DFT results

formula; space group; system; theory; remark; result; observed
zinc-blende aluminum monophosphide; -; under biaxial strain of -1% in the (001) plane; GGA-PBEsol; -; "density 2.379 g/cm^3; average distance from each atom to its closest neighbor 2.360 angstrom; minimum first-shell coordination distance d_min of Al 2.360 angstrom; longest center-to-vertex distance in the Al coordination polyhedron 2.360 angstrom; relative change in the (001) interplanar spacing 1.018 %"; unstrained AlP (cubic, F-43m): density 2.4 g/cm³ (300 K)
beryllium telluride (BeTe); F-43m; -; GGA-PBE; -; cell volume per atom 22.7 Å³ per atom; -
HgNa2O2; I4/mmm; -; GGA-PBEsol; -; B_0 47 GPa; -
InBPSb; R3m; under biaxial strain of +1.5% in the (0001) plane; r²SCAN+rVV10; -; theoretical bandgap 0.65 eV; -
KZnP; P63/mmc; -; DFT-LDA; -; theoretical bandgap 0.75 eV; -
BiCa2; I4/mmm; -; GGA-PBEsol; -; B_0 34 GPa; -
brucite MgH2O2; P-3m1; -0.5% strain applied along the [11-20] axis; PBE+rVV10L; -; cell volume per atom 8.1 Å³ per atom; unstrained MgH2O2 (P-3m1): volume 8.20 Å³/atom (diffraction)
NiHfGe; F-43m; under biaxial strain of -3.6% in the (001) plane; GGA-PBEsol; -; "m_h* (harmonic average over directions) 0.508 m_e; strain energy E_s 42.83 meV per atom; mean in-plane stress σ_∥ (positive = tensile) -12.29 GPa"; -
ScAlN2; P-4m2; -1% biaxial strain in the (001) plane; HSE03; -; theoretical bandgap 3.19 eV; -
SnSiO4; Cmmm; -; GGA-PBE; -; formation energy -2.02 eV/atom; -
zinc-blende CdS; F-43m; -0.75% biaxial strain in the (111) plane; GGA-PBE; -; "m_h* (harmonic average over directions) 0.294 m_e; strain energy E_s 1.003 meV per atom; mean in-plane stress σ_∥ (positive = tensile) -0.722 GPa"; unstrained CdS (wurtzite, zincblende): hole mass 0.8 m_e (300 K)
rock-salt BaS; Fm-3m; -; GW (G₀W₀@LDA); -; theoretical bandgap 3.61 eV; band gap 3.81 eV (an indirect gap, at an unstated temperature)
beta-lithium aluminide; -; under biaxial strain of -2% in the (001) plane; GGA-PBEsol; -; cell volume per atom 15.5 Å³ per atom; -
Ag; Im-3m; -; optB86b-vdW; -; "average Fermi velocity 13.76 10⁵ m/s; energy relative to fcc 37.72 meV per atom"; -
wurtzite zinc monosulfide; -; under biaxial strain of +1% in the (0001) plane; GGA-PBEsol; -; cell volume per atom 19.4 Å³ per atom; unstrained ZnS (P63mc): volume 19.81 Å³/atom (diffraction)
GaCo; Pm-3m; at the lattice parameters of RuGa; DFT-LDA; -; "N(E) within ~0.2 eV of E_F 0.723 states/eV per atom; average Fermi velocity 2.344 10⁵ m/s; largest local magnetic moment (spin contribution) 0.001 μ_B"; -
B2 GaRu; Pm-3m; pressure: 4.5 GPa; PET-MAD-S 1.6 (machine-learned potential); -; cell volume per atom 13.2 Å³ per atom; GaRu (Pm-3m) at ambient pressure: volume 13.64 Å³/atom (diffraction)
NbMoAlC; P-6m2; -; r²SCAN; -; "elastic stiffness coefficient c33 319.1 GPa; elastic stiffness coefficient c44 151.0 GPa; ν (Hill average) 0.232; longitudinal acoustic velocity (polycrystalline average) 7.277 km/s; aggregate shear-wave velocity V_S 4.296 km/s; Θ_D (elastic) 589.5 K"; -
B4P3N; P-43m; -; GGA-PBE; doubtful; "mean clamped-ion dielectric constant 9.137; directionally averaged long-wavelength refractive index 3.023"; -
indium mononitride (InN); -; +3% biaxial strain parallel to (0001), zero out-of-plane strain; GGA-PBEsol; -; "strain energy E_s 24.98 meV per atom; mean in-plane stress σ_∥ (positive = tensile) 8.477 GPa"; -
Ga2BP3; P3m1; -; r²SCAN; -; m_h* (harmonic average over directions) 0.243 m_e; -
C15 LaPt2; Fd-3m; -; r²SCAN; -; "N(E) within ~0.2 eV of E_F 0.367 states/eV per atom; polycrystalline shear modulus in the Voigt-Reuss-Hill approximation 64.49 GPa; isotropic Young's modulus in the Voigt–Reuss–Hill (VRH) scheme 170.1 GPa; elastic stiffness coefficient c11 223.8 GPa; elastic stiffness coefficient c12 122.8 GPa; elastic stiffness coefficient c44 75.96 GPa"; -
TiIr2W; P4/mmm; -; r²SCAN; -; B_0 294 GPa; -
LiGa; Fd-3m; -; GGA-PBEsol; -; "density 4.374 g/cm^3; average distance from each atom to its closest neighbor 2.664 angstrom; lattice constant a 6.152 angstrom; average bond length from Ga to its 8 closest atoms 2.664 angstrom"; a = 6.195 Å